Simulation summary

Crystal; Symmetry; System; Method; Remark; ε(0); measured
MoSeTe; P-6m2; -1% biaxial strain in the (0001) plane; PBE+D3(BJ); doubtful; 18.3; -
cubic aluminium nitride; F-43m, No. 216; -; DFT (PBE); -; 8.6; AlN (F-43m): static permittivity = 8.07 (film, from the ellipsometric dielectric function)
Sc2GaAl3N6; P3m1, No. 156; -; DFT (LDA); -; 31.0; -
Rb2MoO4; Fd-3m; -; DFT (PBEsol); -; 7.0; -
Cu3TeS3Cl; R3m, No. 160; -; DFT (PBE); doubtful; 13.3; -
TlSe-type KInS2; -; in the TlInS2 lattice; DFT (r2SCAN); -; 8.6; -
kalsilite KAlSiO4; P31c, No. 159; (0001) biaxial strain, ε = -3%; DFT (PBEsol); -; 5.7; -
ordered Sn0.5Si0.5O2; Cmmm, No. 65; uniaxial [001] strain of -1%; DFT (PBE); -; 13.5; -
ordered Cs0.5Na0.5F; R-3m, No. 166; (0001) biaxial strain, ε = +1%; DFT (PBE); -; 13.0; -
tungsten dinitride; P6_3/mmc, No. 194; -; DFT (PBE); -; 14.1; -
ordered Ge0.75Si0.25O2; C2, No. 5; (010) biaxial strain, ε = -1.6%; DFT (PBE); -; 5.3; -
h-ScN; P63/mmc; -; DFT (PBE); doubtful; 34.9; ScN (Fm-3m): static permittivity = 29.5 (film, spectroscopic ellipsometry)
silicon(IV) oxide; P3_121, No. 152; (0001) biaxial strain, ε = +3.6%; DFT (PBEsol); -; 4.6; unstrained SiO2 (quartz, P3121): static permittivity = 4.52
HfZrSi2O8; I-4; -; DFT (PBE); -; 15.7; -
anti-Ruddlesden–Popper Ca4Bi2O; -; uniaxial [001] strain of -1.5%; DFT (PBEsol); doubtful; 25.6; -
Be4SeTe3; P-4m2; -; DFT (PBEsol); -; 8.5; -
HfSnO4; Cmmm, No. 65; -; DFT (PBEsol); -; 16.9; -
silver hydrogen difluoride; R-3m, No. 166; 12 GPa; DFT (PBEsol); -; 9.2; -
ordered W0.5Mo0.5S2; Pm, No. 6; (001) biaxial strain, ε = +1.5%; PBE+D3(BJ); -; 12.8; -
TiPtSi; F-43m, No. 216; -; DFT (PBE); -; 23.4; -
Cu2InGaO4; P2/m, No. 10; -; DFT (PBEsol); doubtful; 9.9; -
K2CdSe2O6; R-3m, No. 166; -; DFT (LDA); -; 9.1; -
tetragonal zinc(II) fluoride; -; -; DFT (PBE); -; 8.3; -
h-magnesium monoxide; P6_3/mmc, No. 194; uniaxial [0001] strain of +2.25%; DFT (PBE); -; 9.1; unstrained MgO (Fm-3m): static permittivity = 9.65 (298 K, dielectric measurement)